DFT results

1. Ti2Ta2CoAl7 (space group Imm2), -1% biaxial strain in the (001) plane: r²SCAN average DOS within approximately ±0.4 eV of the Fermi level 0.482 states/eV per atom, near-EF spin polarization -6.81 %, largest local spin magnetic moment μ_spin 1.319 μB
2. InCu2Li6 (space group Immm): PBEsol frequency of the lowest Γ-point optical mode (negative values denote imaginary frequencies) 92.59 cm⁻¹
3. NiLiC2O6 (space group R-3): PET-OMat-S (machine-learned potential) elastic constant C44 20.51 GPa, Poisson's ratio (Voigt–Reuss–Hill average) 0.234, longitudinal wave speed cL in a polycrystal 5.778 km/s, transverse acoustic velocity vT in polycrystalline form 3.406 km/s, Debye temperature (elastic) 528.3 K
4. CrCs2ClBr5 (space group I4mm): r²SCAN lattice constant a 7.224 Å, lattice constant c 11.47 Å, density ρ 4.176 g/cm3, ⟨dNN⟩ 2.715 Å, shortest bond length from Cr to its first coordination sphere 2.335 Å, maximum first-shell Cr–neighbour separation r_max 2.526 Å
5. PdS2 (space group Pnnm): r²SCAN atomic volume 17.8 Å3/atom; vs expt.: PdS2 (Pbca): volume = 18.99 Å³/atom (diffraction)
6. Hf4Si2AsS (space group P-6m2): PBEsol average DOS within approximately ±0.2 eV of the Fermi level 0.338 states/eV per atom
7. AsOF (space group Cc), (100) in-plane biaxial strain of +3%: PBEsol+D3(BJ) harmonic average of the effective mass of holes over crystal directions 1.670 mₑ
8. Co2Ag5S4Br (space group Imm2): PET-OMat-S (machine-learned potential) (remark: doubtful: it relaxed to a cell whose proportions differ from the given one's by over 8%) E_f -0.07 eV/atom
9. PbCs2Cl5Br (space group I4mm): PET-MAD-S 1.6 (machine-learned potential) B0 12 GPa
10. In9AgNi5 (space group P31m), under biaxial strain of +2% in the (0001) plane, other dimensions fixed: r²SCAN calculated E_gap 0.00 eV
11. PtCo4Nb (space group F-43m): PBEsol E_f -0.24 eV/atom
12. SiO2 (space group P2_12_12_1), (001) in-plane biaxial strain of -0.5%: r²SCAN harmonic average of the effective mass of holes over crystal directions 1.848 mₑ
13. WFe2Ni (space group P4/mmm), -1.6% biaxial strain in the (001) plane: PET-OMat-S (machine-learned potential) strain-induced change in total energy 5.955 meV/atom, average of the two in-plane principal stresses (tension taken as positive) -5.344 GPa
14. WTa2Hf3N6 (space group P3m1), +3% [11-20] uniaxial strain: PBEsol average DOS within approximately ±0.4 eV of the Fermi level 0.341 states/eV per atom, strain-induced change in total energy 13.57 meV/atom, longitudinal stress in uniaxial tension (+) or compression (−) 13.44 GPa
15. VKN2 (space group Fd-3m): HSE06 atomic volume 17.1 Å3/atom
16. NiCr3 (space group Pm-3n): AM05 atomic volume 10.9 Å3/atom
17. CrAs2 (space group Pnn2), P = 10 GPa: MACE-MPA-0+D3(BJ) (machine-learned potential) (remark: doubtful: it relaxed to a cell whose proportions differ from the given one's by over 8%) atomic volume 15.2 Å3/atom
18. AlVIr2 (space group Fm-3m): PET-OMat-S (machine-learned potential) (remark: without LO-TO splitting) maximum zone-center phonon frequency (no LO-TO splitting) 302 cm⁻¹
19. TiMoV2N4 (space group P-6m2): vdW-DF3-opt1 average DOS within approximately ±0.2 eV of the Fermi level 0.565 states/eV per atom
20. RbPH (space group P1): SevenNet-0 (machine-learned potential) (remark: doubtful: it relaxed to a cell whose proportions differ from the given one's by over 8%) frequency of the lowest Γ-point optical mode (negative values denote imaginary frequencies) 42.94 cm⁻¹
21. Cu5HF4 (space group R-3m): r²SCAN average DOS within approximately ±0.2 eV of the Fermi level 0.294 states/eV per atom
22. Pd3MoSi5 (space group P3m1): PET-OMat-S (machine-learned potential) G_VRH 21.40 GPa, VRH Young's modulus 60.84 GPa, elastic constant C11 150.7 GPa, elastic constant C12 109.5 GPa, elastic constant C13 116.0 GPa, elastic constant C33 186.6 GPa
23. Ru2BaSiP (space group I4mm): HSE06 frequency of the lowest Γ-point optical mode (negative values denote imaginary frequencies) 95.59 cm⁻¹
24. AuPt2Ni2Sc (space group Imm2), (001) in-plane biaxial strain of +1.6%: r²SCAN average DOS within approximately ±0.2 eV of the Fermi level 0.744 states/eV per atom, strain-induced change in total energy 6.202 meV/atom, average of the two in-plane principal stresses (tension taken as positive) 4.127 GPa